DFT results

cubic barium fluoride in Fm-3m, no. 225 by DFT (PBE) -> formation energy per atom -3.89 eV per atom [experiment: formation enthalpy -1207.1 kJ/mol, or -4.1703 eV/atom (298 K)]
wurtzite zinc sulfide in P63mc, no. 186 by DFT (r2SCAN) -> formation energy per atom -0.98 eV per atom [experiment: ZnS (sphalerite, F-43m): formation enthalpy -202.9 kJ/mol (298 K)]
lithium indium tungstate in C2/c, no. 15 by r2SCANh -> formation energy per atom -2.26 eV per atom
BeGa2O4 in Pm, no. 6 by DFT (r2SCAN) -> formation energy per atom -2.26 eV per atom
HgK2Po4Sn in I-42m, no. 121 by r2SCAN+rVV10 -> formation energy per atom -0.54 eV per atom
C5H3NCl4 in Cm, no. 8 by r2SCAN+D4 -> formation energy per atom -0.07 eV per atom
Al7CrH4O14 in P1, no. 1 by r2SCAN+U -> formation energy per atom -2.75 eV per atom
Cl5FeW in C2/m, no. 12 by r2SCAN+U -> formation energy per atom -1.11 eV per atom
SrMo6S8 in R-3 by DFT (r2SCAN) -> formation energy per atom -1.05 eV per atom
VIr5P in P4/mmm by DFT (r2SCAN) -> formation energy per atom -0.48 eV per atom
IrPtW in Pnma, no. 62 by DFT (r2SCAN) -> formation energy per atom -0.28 eV per atom
B2Be5Ca4N8 in Cm, no. 8, NM calculation by DFT (PBE) -> formation energy per atom -1.05 eV per atom
F7MnTlZr in Cmcm, no. 63 by r2SCAN+U -> formation energy per atom -3.35 eV per atom
rubidium tetrafluoroborate in I41/amd, no. 141 by DFT (r2SCAN) -> formation energy per atom -3.25 eV per atom [experiment: RbBF4 (Pnma): formation enthalpy -1880 kJ/mol (298.15 K, National Bureau of Standards critical evaluation of thermochemical measurements)]
BaGe2Se6Zn in P1, no. 1 by DFT (PBEsol) -> formation energy per atom -0.71 eV per atom
PaRu2Sc in Fm-3m, no. 225 by DFT (r2SCAN) -> formation energy per atom -0.54 eV per atom
Al12Si3Ta2Ti3 in I-4m2, no. 119, NM calculation by DFT (PBE) -> formation energy per atom -0.35 eV per atom
NaMgN in Pbcm by DFT (r2SCAN) -> formation energy per atom -0.46 eV per atom
lithium trisulfide in Cmcm, no. 63 by r2SCAN+rVV10 -> formation energy per atom -0.79 eV per atom
ClCo9 in I4/mmm, no. 139 by DFT (PBE) -> formation energy per atom -0.02 eV per atom
CrLiSe2 in P-3m1, no. 164 by DFT (PBE) -> formation energy per atom -0.85 eV per atom
Mn3P in I-4, no. 82 by DFT (r2SCAN) -> formation energy per atom -0.38 eV per atom
Tl4CdF6 in I4/mmm by HSEsol -> formation energy per atom -1.85 eV per atom
lithium trifluoroberyllate in P212121, no. 19 by DFT (PBE) -> formation energy per atom -3.13 eV per atom [experiment: LiBeF3 (phase not stated): formation enthalpy -394.8 kcal/mol (298 K)]